DFT results

Hf2Al3 (Fdd2), (100) surface, 7.1 Å film | GGA-PBEsol | work function: 4.00 eV
GeSiO$_4$ (Cmmm), (100)-oriented surface, 9.2 Å film | GGA-PBE | computed band gap: 2.35 eV
Mo (Im-3m), (110) surface, 13.4 Å film | r²SCAN | computed band gap: 0.00 eV [expt.: bulk Mo (Im-3m): band gap 0 eV (a metal, no gap)]
Zn$_3$MgGe$_4$O$_{12}$ (C2) | GGA-PBE | volume: 12.2 Å³ per atom
PbSnGe$_2$Se$_4$ (Pm), neutral vacancy on the Pb sublattice, 32-atom cell | rVV10 | mean outward shift of the defect site's first shell of neighbours: -0.092 Å | largest shift of a host atom: 1.097 Å
BiBa$_6$Na$_2$SbO$_{12}$ (R-3) | DFT-LDA | hole mass (harmonic mean over directions): 2.205 m_e | shear modulus (Hill average): 44.73 GPa | Young's modulus (Hill average): 115.8 GPa | highest zone-centre vibration of the computed cell: 607.0 cm⁻¹ | energy of mixing from NaBa3BiO6 and NaBa3SbO6 in the R-3c structure: 0.675 meV/atom | Poisson's ratio (Hill average): 0.294
SnSSe (P2/m) | PBE+D3 | computed widest gap near the Fermi level: 0.817 eV | computed gap between filled and empty levels: 0.817 eV [expt.: SnSSe (alloy, P-3m1): band gap 1.59 eV (nanostructure, diffuse reflectance)]
BiSb$_3$Se$_2$Te$_4$ (Cm), freestanding sheet, 1 layer | PBE+D3 | electron affinity: 4.26 eV